Calculations on LiIn in Fd-3m, #227 with PET-OMat-S (machine-learned potential) (remark: without LO-TO splitting) yield a highest zone-center phonon frequency of 255 cm-1.

Calculations on CuPt-ordered In<sub>0.5</sub>Ga<sub>0.5</sub>P in R3m, #160 (uniaxial [0001] strain of +1.5%, laterally clamped) with PBEsol (remark: without LO-TO splitting) yield a highest zone-center phonon frequency of 341 cm-1. In the lab, unstrained In0.5Ga0.5P (alloy, F-43m) shows a highest zone-centre phonon of 372 cm⁻¹ (infrared transmission).

With PET-MAD-S 1.6+D3(BJ) (machine-learned potential), we obtain for ordered MgS<sub>0.6</sub>Se<sub>0.4</sub> in R3m, #160 (remark: without LO-TO splitting) a highest zone-center phonon frequency of 404 cm-1.

With PBE, we obtain for cubic NaTaO<sub>3</sub> in Pm-3m, #221 (remark: without LO-TO splitting) a highest zone-center phonon frequency of 566 cm-1.